| Crystal | Space group | observed | Method | Remark | Result |
|---|---|---|---|---|---|
| Ba₂ThZrO₆ | P2₁/c | - | HSE | - | theoretical minimum direct energy gap 5.45 eV; theoretical energy gap including spin-orbit interaction 5.20 eV |
| BaTiO₃ | P6₃/mmc | BaTiO3 (tetragonal, P4mm): smallest direct gap 3.05 eV (single crystal, 298 K, from k^2 extrapolation, optical absorption edge) | r²SCAN | - | theoretical minimum direct energy gap 2.25 eV |
| SrTa₄O₁₁ | P6₃22 | - | HSE | - | theoretical minimum direct energy gap 5.23 eV; crystallographic density Dx 7.85 g/cc; energy relative to competing phases -17 meV/atom |
| CaGe2O5 | C2/c | - | HSE | - | theoretical minimum direct energy gap 4.35 eV |
| NaLi₃TiTeSe₃ | P2₁ | - | HSE | - | theoretical minimum direct energy gap 2.84 eV; theoretical energy gap including spin-orbit interaction 2.62 eV |
| LaZnSbO | P4/nmm | - | HSE | - | theoretical minimum direct energy gap 0.61 eV; theoretical energy gap including spin-orbit interaction 0.37 eV; crystallographic density Dx 6.61 g/cc; energy relative to competing phases -68 meV/atom |
| Be3TaN3 | P63/mmc | - | HSE | - | theoretical minimum direct energy gap 2.14 eV; theoretical energy gap including spin-orbit interaction 2.13 eV |
| CsLiCa₂Re₂O₁₀ | P4/nmm | - | HSE | - | theoretical minimum direct energy gap 3.22 eV |
| TlFe(BO3)2 | R-3 | - | HSE | - | theoretical minimum direct energy gap 3.49 eV; crystallographic density Dx 6.19 g/cc; energy relative to competing phases 6 meV/atom |
| FeSn(BO₃)₂ | R3̄ | - | HSE | - | theoretical minimum direct energy gap 2.93 eV |
| MgZnO₂ | P4/nmm | MgZnO2 (alloy, P63mc): band gap 4.5 eV (film) | r²SCAN | - | theoretical minimum direct energy gap 3.78 eV |
| TlAuTe₂ | Cmcm | - | HSE | - | theoretical minimum direct energy gap 1.04 eV; theoretical energy gap including spin-orbit interaction 0.49 eV; crystallographic density Dx 6.91 g/cc; energy relative to competing phases 30 meV/atom |
| La₄Si₄O₅N₆ | P2₁3 | - | HSE | - | theoretical minimum direct energy gap 4.82 eV |
| Sm₃AlO₆ | R3̄ | - | HSE | 4f levels left out | theoretical minimum direct energy gap 5.76 eV |
| Ba2LaSbO6 | C2/m | - | HSE | - | theoretical minimum direct energy gap 5.82 eV; theoretical energy gap including spin-orbit interaction 5.81 eV |
| MgGeO3 | C2/m | MgGeO3 (Pbca): optical gap 5.68 eV (polycrystal, 295 K, diffuse reflectance) | GGA-PBEsol | - | theoretical minimum direct energy gap 2.88 eV |
| Ti₂Si₂O₇ | C2/m | - | r2SCANh | - | theoretical minimum direct energy gap 2.41 eV; crystallographic density Dx 3.63 g/cc; energy relative to competing phases 12 meV/atom |
| CsAg₂VSe₃S | Ama2 | - | r²SCAN | - | theoretical minimum direct energy gap 1.17 eV |
| RbCuHfSeS2 | Cmcm | - | HSE | - | theoretical minimum direct energy gap 1.33 eV |
| Al₃RuO₆ | P2 | - | r²SCAN | - | theoretical minimum direct energy gap 0.93 eV |
| Ag₁₀Ru(PO₄)₄F | C2 | - | r2SCANh | - | theoretical minimum direct energy gap 1.64 eV; crystallographic density Dx 5.98 g/cc; energy relative to competing phases 61 meV/atom |
| AlCrO₃ | P6₃/mmc | - | HSE | - | theoretical minimum direct energy gap 5.16 eV; crystallographic density Dx 4.46 g/cc |
| Ca₂LaTaO₆ | Pc | - | HSE | - | theoretical minimum direct energy gap 5.97 eV; theoretical energy gap including spin-orbit interaction 5.76 eV; crystallographic density Dx 6.04 g/cc; energy relative to competing phases -10 meV/atom |
| wurtz-stannite AgCd₂GaS₄ | - | band gap 2.28 eV (single crystal, 297 K, optical absorption edge) | HSE | - | theoretical minimum direct energy gap 2.23 eV; theoretical energy gap including spin-orbit interaction 2.22 eV |
| Rb₃Sc₃Po₂Se₄ | C2/m | - | HSE | - | theoretical minimum direct energy gap 2.44 eV; theoretical energy gap including spin-orbit interaction 1.42 eV |
| NaBiTi₂O₆ | Pmc2₁ | Bi0.5Na0.5TiO3 (rhombohedral perovskite, R3c): band gap 3.3 eV | HSE | - | theoretical minimum direct energy gap 3.85 eV |
| SrY₂Si₃O₁₀ | P1̄ | - | HSE | - | theoretical minimum direct energy gap 6.95 eV; theoretical energy gap including spin-orbit interaction 6.82 eV |
| VSbO₅ | P2/c | - | HSE | - | theoretical minimum direct energy gap 2.90 eV; theoretical energy gap including spin-orbit interaction 2.81 eV |
| RaSnO₃ | P6₃/mmc | - | HSE | - | theoretical minimum direct energy gap 3.33 eV |
| Bi₂ZnCl₄ | R3̄c | - | HSE | - | theoretical minimum direct energy gap 2.05 eV; theoretical energy gap including spin-orbit interaction 1.56 eV |
| AgCuBeSiTe₄ | I4̄ | - | HSE06+D3 | - | theoretical minimum direct energy gap 1.05 eV; theoretical energy gap including spin-orbit interaction 0.61 eV; crystallographic density Dx 5.90 g/cc; energy relative to competing phases 53 meV/atom |
| ZnTiTeO₆ | P312 | - | r²SCAN | - | theoretical minimum direct energy gap 2.78 eV |